Calculated properties

formula  space group  case  theory  result  expt.
orthorhombic ordered HgS₀.₅Se₀.₅  Pmc2₁  -  Stillinger-Weber (force field)  shear modulus (Hill average) 21.31 GPa; Young's modulus (Hill average) 57.09 GPa; Poisson's ratio (Hill average) 0.340; longitudinal speed of sound in a polycrystal 3.312 km/s; transverse speed of sound in a polycrystal 1.632 km/s; elastic Debye temperature 182.8 K  -
orthorhombic GeSb₂Se₂Te₂  Imm2  -  PBE  volume 31.1 Å³/atom  -
Pb2SnTiO6  I4mm  -  MACE-MPA-0 (machine-learned potential)  elastic constant C44 1.29 GPa; Poisson's ratio (Hill average) 0.393  -
cubic RbHgCl₃  Pm3̄m  -  PBE  lowest optical phonon at the zone centre (negative if imaginary) 22.72 cm⁻¹  -
tetragonal HfZrCrN₃  I4mm  -  LDA  magnetic moment 0.42 μB/atom  -
MoVS3Se  P3m1  -3.6% biaxial strain in the (0001) plane, other dimensions held  LDA  magnetic moment 0.00 μB/atom  -
hexagonal TiMo₂C₃  P6̄m2  -  PBEsol  density of states within about 0.4 eV of the Fermi level 0.453 states/eV per atom  -
Hg2STe  P-4m2  +1% biaxial strain in the (001) plane  PBEsol  energy relative to the unstrained cell 0.768 meV/atom; mean in-plane stress, positive in tension 0.411 GPa  -
tetragonal SrFe₂ZrO₆  P4/mmm  pressurized to 3 GPa  LDA  volume 9.7 Å³/atom  -
rhombohedral In₆GaNAs₆  R3m  -  GFN1-xTB (tight binding)  volume 25.8 Å³/atom  -
In2CdS4  Fd-3m  -  CHGNet 0.3.0 (machine-learned potential)  volume 24.0 Å³/atom  volume 22.48 Å³/atom (diffraction)
BN  -  ultrathin sheet  PBEsol  calculated smallest direct gap 4.650 eV  -
Ba3ZrTi2O9  Cmm2  -  SevenNet-0 (machine-learned potential)  formation energy -3.18 eV/atom  -
monoclinic ordered In₀.₅Ga₀.₅N  Cm  uniaxially strained by -4.5% along [001], zero transverse strain  PBEsol  mean distance to the nearest neighbour 1.970 Å; shortest distance from In to its first shell of neighbours 2.080 Å; longest distance from In to its first shell of neighbours 2.135 Å  -
rhombohedral CaHgBr₃  R3c  -  PBEsol  volume 31.7 Å³/atom  -
rhombohedral ordered Hf₀.₂Zr₀.₄Ti₀.₄N  R3m  (0001)-plane biaxial strain: +1.6%  r²SCAN  density of states within about 0.2 eV of the Fermi level 0.355 states/eV per atom; energy relative to the unstrained cell 8.411 meV/atom; mean in-plane stress, positive in tension 7.435 GPa  -